How well do first-principles methods describe HoHP4O12 (P21/c)?

Volume: calculated: DFT (r2SCAN) 12.71 Å³/atom | measured: 12.64 Å³/atom (296 K, diffraction)